r2SCAN+rVV10 predicts that HgGa$_{4}$Sb$_{4}$Te (R3m, #160) has a magnetic moment per atom of 0.00 μ_B/atom. DFT (r2SCAN) gives Li$_{2}$PdPt (R3m, #160) a V/N of 13.6 Å³/atom. r2SCAN+rVV10 predicts that an In$_{2}$ThSe$_{3}$(100) slab (P2$_{1}$/m, #11) has a surface energy per unit area of 0.18 J/m2. hybrid DFT (HSE06) gives BaHf$_{4}$N$_{6}$ (P2$_{1}$/m, #11) a calculated direct band gap of 2.80 eV and a calculated band gap with SOC of 2.75 eV. DFT (r2SCAN) gives maricite-type AgMgVO$_{4}$ a rigidity modulus of 43 GPa and a modulus of elasticity of 113 GPa. DFT (r2SCAN) predicts that Zr$_{6}$Tl$_{2}$O (Fm-3m, #225) has a ΔE$_{f}$ of -0.72 eV per atom. As measured, YVO4 (I41/amd) has a volume of 13.28 Å³/atom (diffraction). DFT (r2SCAN) gives scheelite-type YVO4 (I41/a) a V/N of 11.8 Å³/atom. DFT (r2SCAN) predicts that a RuIr$_{2}$Si$_{2}$(10-12) slab (P-3m1, #164) has a surface energy per unit area of 2.23 J/m2. In the lab, CuAu (Imma) shows a volume of 14.44 Å³/atom (diffraction). revTPSS gives CuAu II a V/N of 14.2 Å³/atom. HSE06 with spin-orbit coupling where it matters gives Bi4V2O11 (P21/c) a m$_{e}$* of 1.16 mₑ. HSEsol predicts that CaBe$_{7}$Sn$_{8}$Sb$_{16}$ (I-4, #82) has a ΔE$_{f}$ of -0.04 eV per atom. an optimally tuned hybrid with spin-orbit coupling gives orthorhombic ZnSnN2 (Pna21) a calculated energy band gap of 1.34 eV. r2SCAN+rVV10 gives the (20-21) surface of BaAl5 (P6/mmm) a work function φ of 3.23 eV. As measured, Sr3V2O8 (R-3m) has an optical gap of 3.85 eV (rhombohedral, fundamental absorption boundary, optical absorption). G0W0 with spin-orbit coupling gives Sr3V2O8 (R-3m) a calculated energy band gap of 6.15 eV. DFT (LDA) gives a Mg$_{6}$Cu$_{2}$In(110) slab (Immm, #71) a work function φ of 3.98 eV. derived from HSE06, and from the study of self-trapping (r2SCAN+rVV10, with the carrier's self-interaction removed), with any spin-orbit correction gives ZnSn(BO$_{3}$)$_{2}$ (R-3, #148) a calculated band gap (including any spin-orbit correction) minus the self-trapped hole level depth of 3.80 eV. DFT (r2SCAN) gives an isolated Sc solute atom in epsilon-W$_{2}$C a solution energy of Sc of -1.62 eV, a Sc solution enthalpy at saturation of -0.38 eV and a change in crystal volume on incorporating a single scandium impurity of 2.8 Å3. DFT (r2SCAN) predicts that Ni$_{3}$RhSi$_{8}$ (Pm-3m, #221) has a ρ of 5.18 g/cm3, an energy relative to the most stable decomposition products of -3 meV/atom, an atomisation energy per atom of 5.13 eV per atom and an electronic density of states at the Fermi level N(E$_{F}$) of 0.17 per eV per atom. r2SCAN, against HSE06's band edges predicts that copper at an interstitial site in Bi$_{7}$Ta$_{3}$O$_{18}$ (P1, #1) has a depth of the donor charge transition level from the CBM of 0.94 eV, an ionisation energy of the defect's deepest level with respect to the closer band edge of 1.78 eV and an acceptor level position above E$_{v}$ of 2.72 eV. DFT (r2SCAN) predicts that ScTaN2 (R-3m) has a magnetic moment per atom of 0.00 μ_B/atom. DFT (r2SCAN) predicts that the (01-12) surface of NaZr2(PO4)3 (R-3c) has an ionization potential (IP) of 7.18 eV. DFT (r2SCAN) gives interstitial He in Nb2O3 (C2/c) (remark: in a cell of 20 atoms) a binding energy of a single interstitial He atom of -1.63 eV and a relaxation volume Ω$_{rel}$ of an interstitial helium atom of 4.2 Å3. DFT (r2SCAN) gives a Zr$_{5}$CrSb$_{2}$(100) slab (I4/mcm, #140) an adsorption energy E$_{ads}$ of H at the r2SCAN level of -1.22 eV. hybrid DFT (HSE06) gives ZnInGeAs3 (Cm) a calculated direct band gap of 0.31 eV and a calculated band gap with SOC of 0.24 eV. DFT (r2SCAN) gives the (10-1) surface of Nb48Si15Sb (P1) a surface energy per unit area of 2.40 J/m2. As measured, In2Se3 (P61) has a bulk modulus of 28.2 GPa (powder, synchrotron X-ray diffraction to 3 GPa). r2SCAN+rVV10 gives γ-In$_{2}$Se$_{3}$ a bulk modulus B$_{0}$ of 28 GPa. band alignment (HSE06, as a correction to r2SCAN) predicts that a zircon-type YAsO$_{4}$(100) slab (I4$_{1}$/amd, #141) has a conduction-band discontinuity ΔE$_{C}$ with respect to GaAs (HSE06 hybrid functional) of 1.06 eV, a valence-band discontinuity ΔE$_{v}$ seen by holes from GaAs (HSE06 hybrid functional) of 3.77 eV and a HSE06 limiting barrier height from GaAs at the most stable surface of 1.06 eV. DFT (r2SCAN) predicts that a CoTeO$_{3}$(110) slab (Pnma, #62) has a surface energy per unit area of 0.51 J/m2. DFT (r2SCAN) gives ilmenite LiNbO$_{3}$ a magnetic moment per atom of 0.00 μ_B/atom. the study of doping limits (r2SCAN+rVV10, against HSE06's band edges) gives K$_{2}$Li$_{2}$SnTe$_{4}$ (Ibam, #72) a p-type pinning energy relative to the VBM of 0.82 eV and an n-type dopability limit below the conduction-band minimum (CBM) of -0.003 eV. DFT (r2SCAN) gives FeCo10B3 (Fm-3m) a magnetic moment per atom of 1.24 μ_B/atom. RPBE gives a LaMg$_{6}$Ga$_{2}$(112) slab (P4/mmm, #123) a RPBE adsorption energy of O of -1.84 eV.